Crystal  Symmetry  System  Theory  Remark  Result  lab value
ordered Sn0.25Ge0.75S  Pm  +2.4% biaxial strain in the (001) plane, other dimensions held  Hartree-Fock  -  computed lowest direct band-gap energy E_dir 6.783 eV  Sn0.25Ge0.75S (Pnma): smallest direct gap 1.43 eV (nanostructure, diffuse reflectance)
KAg2BiCl6  R-3  -  optB86b-vdW  -  computed lowest direct band-gap energy E_dir 3.116 eV  -
PbMgSe2  R3m  -  B1WC  -  computed lowest direct band-gap energy E_dir 2.597 eV  -
Ga5AlP6  P3m1  -  hybrid DFT (HSE06)  -  computed lowest direct band-gap energy E_dir 2.266 eV  -
Mg2Sc2MoWO8  C2/m  -  HISS  not the ground state  computed lowest direct band-gap energy E_dir 2.993 eV; highest spin moment of any atom 1.867 μB  -
Ca3CdO4  Pmmm  -  M06  -  computed lowest direct band-gap energy E_dir 4.770 eV  -
alpha-V2O5  Pmmn  +1.5% biaxial strain in the (100) plane  DFT (r2SCAN)  -  computed lowest direct band-gap energy E_dir 2.546 eV  unstrained V2O5 (Pmmn): smallest direct gap 2.3 eV (powder, diffuse reflectance)
ScNbO4  Pnc2  -  hybrid DFT (HSE06)  -  computed lowest direct band-gap energy E_dir 5.022 eV  ScNbO4 (monoclinic wolframite-type, P2/c): band gap 4.8 eV (powder, UV-vis diffuse reflectance)
Mg4SnZnO6  C2/m  -  hybrid DFT (HSE06)  -  computed lowest direct band-gap energy E_dir 2.037 eV  -
Cs2RbTlCl4  I4/mmm  -2% uniaxial strain along [001]  r²SCAN0  -  computed lowest direct band-gap energy E_dir 5.942 eV; ΔE vs. the undeformed cell 2.160 meV per atom; tension-positive uniaxial stress -0.861 GPa  -
ordered In0.75Ga0.25Se  R3m  +3% biaxial strain in the (0001) plane, other dimensions held  evGW0@r²SCAN  -  computed lowest direct band-gap energy E_dir 0.787 eV  -
Sr3VPO8  R3m  -  PBE0  -  computed lowest direct band-gap energy E_dir 6.501 eV  -
CdInGaTe4  I-4  -  M05-2X  -  computed lowest direct band-gap energy E_dir 4.076 eV  -
RbCaH3  Pm-3m  -  QSGW  -  computed lowest direct band-gap energy E_dir 7.035 eV  -
ordered MgSe0.2Te0.8  I-4m2  -3% biaxial strain in the (001) plane, other dimensions held  HSEsol  -  computed lowest direct band-gap energy E_dir 3.074 eV  -
ordered In0.25Ga0.75N  Pmm2  -  DFT (PBEsol)  -  computed lowest direct band-gap energy E_dir 0.867 eV  In0.25Ga0.75N (alloy, P63mc): band gap 2.55 eV (film, 105 nm, 295 K, optical transmission)
Li6SbO5I  F-43m  on the lattice of Li6PO5I  DFT (r2SCAN)  -  computed lowest direct band-gap energy E_dir 3.254 eV  -
anhydrite (CaSO4)  Cmcm  +1.6% uniaxial strain along [100]  LC-ωPBE  -  computed lowest direct band-gap energy E_dir 14.33 eV  -
CdP2  I4_122  on the lattice of CdAs2  DFT-LDA  -  computed lowest direct band-gap energy E_dir 1.076 eV  unstrained CdP2 (P43212): band gap 2.06 eV (single crystal, 300 K)
ordered In0.75Al0.25P  R3m  on the lattice of In3AlAs4  HISS  -  computed lowest direct band-gap energy E_dir 1.685 eV  In0.75Al0.25P (alloy, P63mc): band gap 2.05 eV (nanostructure, 300 K, cathodoluminescence)
CdI2-type HfSe2  -  -2.4% biaxial strain in the (0001) plane  HSE06+D3(BJ)  -  computed lowest direct band-gap energy E_dir 2.059 eV  unstrained HfSe2 (1T, P-3m1): smallest direct gap 2.02 eV (reflectivity)
ZnTe  P6_422  -  optB86b-vdW  -  computed lowest direct band-gap energy E_dir 0.350 eV  ZnTe (F-43m): band gap 2.2 eV (approximate)
MgPb2Se3  P-3m1  +2.4% biaxial strain in the (0001) plane  GW (G0W0 from PBE)  -  computed lowest direct band-gap energy E_dir 0.708 eV  -
GaBP2  P-4m2  +1% uniaxial strain along [001], other dimensions held  GLLB-SC  -  computed lowest direct band-gap energy E_dir 1.238 eV  -
RbKPdBr4  Pmmm  at 1.5 GPa  hybrid DFT (HSE06)  -  computed lowest direct band-gap energy E_dir 2.586 eV  -
AgInAt4  I-4  -0.8% biaxial strain in the (001) plane  WC  -  computed lowest direct band-gap energy E_dir 1.174 eV  -
RbScO2  I-42d  -  HSEsol  -  computed lowest direct band-gap energy E_dir 5.015 eV  -
MgAl2O4 spinel  Fd-3m  -1.6% biaxial strain in the (111) plane  MS-B86bl  -  computed lowest direct band-gap energy E_dir 5.860 eV  -
MoN2  P6_3/mmc  -  GLLB-SC  -  computed lowest direct band-gap energy E_dir 1.700 eV  -
matlockite-type SrFBr  P4/nmm  -  WC  -  computed lowest direct band-gap energy E_dir 4.950 eV  -
SnSi5  Imm2  on the lattice of GeSi5  hybrid DFT (HSE06)  -  computed lowest direct band-gap energy E_dir 0.926 eV  -
ordered Sc0.5Ga0.5N  Pmmn  -  TASK  -  computed lowest direct band-gap energy E_dir 2.450 eV  -